DFT results

Compound, Space group, Method, Result, observed
V10Sn3Si3, "P-62m, #189", r²SCAN, lattice parameter a 7.414 Å; cell length c 5.026 Å; ρ 6.592 g/cm³; mean nearest-neighbour distance 2.474 Å; shortest Sn–neighbor distance in the first coordination shell 2.629 Å; longest Sn–neighbour distance in the first coordination sphere 2.944 Å, -
B1 YTe, -, LDA, mean atomic volume 27.3 Å³ per atom, volume 28.30 Å³/atom (diffraction)